DFT results

With r²SCAN+rVV10, we obtain for La3 Mg2 P2 Se2 (R3̄m, #166) a cell volume per atom of 24.8 A^3/atom.
With r²SCAN+U, we obtain for Ge1 Mn1 O5 Ti1 (Pnnm, #58) a cell volume per atom of 13.5 A^3/atom.
Calculations on Be2 Cl6 Mg1 (Pbcn, #60) with HSE06 yield a cell volume per atom of 21.9 A^3/atom.
Calculations on Al2 Mg2 N4 Sr1 (P4/m, #83) with HSE06 yield a cell volume per atom of 12.2 A^3/atom.
With r²SCANh, we obtain for Na5Mn2AlF12 (P-1) a cell volume per atom of 12.1 A^3/atom.
Calculations on Ca1 Cu2 Na1 O4 (I4/mmm, #139) with r2SCAN yield a cell volume per atom of 11.2 A^3/atom.
Calculations on Al3 As5 Mg1 Si1 (C222₁, #20) with r2SCAN yield a cell volume per atom of 23.1 A^3/atom.
With r2SCAN, we obtain for Al1 Ir1 Nb6 (Pm3̄, #200) a cell volume per atom of 17.2 A^3/atom.
With r2SCAN, we obtain for As1 Bi1 O1 (P2₁/m, #11) a cell volume per atom of 20.5 A^3/atom.
With r²SCAN+rVV10, we obtain for Ba2 In1 Li1 Te3 (P3̄m1, #164) a cell volume per atom of 36.3 A^3/atom.
With r²SCANh, we obtain for Li1 Nb1 O6 W1 (R3, #146) a cell volume per atom of 12.5 A^3/atom. When Li1 Nb1 O6 W1 (P-421m) is measured, the volume is 11.29 Å³/atom (diffraction).
With r2SCAN, we obtain for Ca1 Cr1 F1 K1 O4 (Pna2₁, #33) a cell volume per atom of 18.4 A^3/atom.